First-principles data

GeSi$_3$ (space group P3m1), under biaxial strain of +2.4% in the (0001) plane | PW91 (remark: doubtful: the gap is so narrow that the bands may be inverted) | CBM effective mass: 0.12 m₀
SnMgO$_2$ (space group P4/nmm) | GGA-PBEsol (remark: doubtful: it includes the strain energy of another functional's geometry) | relative energy E$_{rel}$ (reference: Imma ordering): -35.64 meV atom⁻¹
MoZrN$_2$ (space group P$\bar{3}$m1) | GGA-PBE | mean atomic volume: 11.2 Å^3/atom
B20 nickel monosilicide | LDA | mean density of states in a window of roughly ±0.2 eV centred on E$_F$: 0.326 states/eV per atom
fluorite-type CoSi2 (space group Fm-3m), -3% biaxial strain in the (001) plane, other dimensions held | SevenNet-0 (machine-learned potential) | elastic strain energy: 24.92 meV atom⁻¹ | mean in-plane stress (negative in compression): -11.55 GPa
MoW$_3$O$_{12}$ (space group P4/mmm) | PET-OMat-S (machine-learned potential) | bulk modulus B: 213 GPa
Al$_2$GaInO$_6$ (space group R3) | GGA-PBEsol | computed band gap: 3.16 eV
NbSTe (space group P$\bar{6}$m2) | r2SCAN+D3(BJ) | formation energy: -0.84 eV/atom
Cu$_2$CsBr$_3$ (space group Cmcm), -0.5% strain applied along the [010] axis | r²SCAN | computed smallest valence-to-conduction band gap at the same k-point: 1.890 eV [experimental value: unstrained Cu2CsBr3 (Cmcm): optical gap = 3.89 eV (powder, photoluminescence excitation peak at room temperature)]
FeLi$_2$Te$_2$ (space group P$\bar{4}$m2), under biaxial strain of -0.5% in the (001) plane | GGA-PBEsol (remark: not the ground state) | magnetization M: 0.78 μ_B/atom
cubic perovskite rubidium tantalate | GGA-PBE | formation energy: -2.58 eV/atom
GeSiC2 (space group R3m), +1% biaxial strain in the (11-20) plane | GFN1-xTB (tight binding) | mean atomic volume: 12.0 Å^3/atom
MgHg$_2$Te$_3$ (space group P3m1) | GGA-PBEsol | mean atomic volume: 34.2 Å^3/atom
AgScRb$_2$Br$_6$ (space group Fm$\bar{3}$m), under biaxial strain of +4.5% in the (111) plane | GGA-PBE | lattice constant a: 11.23 angstrom | density: 3.785 g cm⁻³ | average nearest-neighbor distance ⟨d$_{NN}$⟩: 2.930 angstrom | shortest Sc nearest-neighbour distance: 2.685 angstrom | distance from Sc to its farthest first-shell neighbor: 2.685 angstrom | lattice strain perpendicular to the (111) planes: -4.486 %
Mg2SnSiN4 (space group I-4), -1.5% biaxial strain in the (100) plane | GGA-PBEsol | elastic strain energy: 3.914 meV atom⁻¹ | mean in-plane stress (negative in compression): -3.459 GPa
MoTaW$_{12}$ (space group P$\bar{1}$) | revTPSS | mean density of states in a window of roughly ±0.4 eV centred on E$_F$: 0.430 states/eV per atom
KNbO$_3$ (potassium niobate) (space group R$\bar{3}$) | GGA-PBE (remark: doubtful: it includes the strain energy of another functional's geometry) | energy relative to the R3m phase: -1.55 meV atom⁻¹
CoNiO$_2$ (space group R$\bar{3}$m), under biaxial strain of +0.75% in the (0001) plane | GGA-PBEsol (remark: doubtful) | mean density of states in a window of roughly ±0.2 eV centred on E$_F$: 0.439 states/eV per atom
ZnCdTe$_2$ (space group R3m), under biaxial strain of -1.5% in the (0001) plane | GGA-PBEsol | lattice strain perpendicular to the (0001) planes: 1.090 %
rhodochrosite (manganese carbonate) | GGA-PBE | CBM effective mass: 1.70 m₀
Pt$_3$Fe$_2$ (space group R$\bar{3}$m), under biaxial strain of -0.5% in the (0001) plane | optB88-vdW | computed band gap: 0.00 eV
TaSi5C6 (space group P3m1), +2% biaxial strain in the (0001) plane | PET-OMat-S (machine-learned potential) | elastic strain energy: 13.29 meV atom⁻¹ | mean in-plane stress (negative in compression): 9.164 GPa
InAgPdMn (space group F$\bar{4}$3m) | revPBE | magnetization M: 1.06 μ_B/atom
In$_3$P$_2$As (space group P3m1) | PBE+D3 (remark: doubtful: the gap is so narrow that the bands may be crossed or inverted) | computed smallest valence-to-conduction band gap at the same k-point: 0.028 eV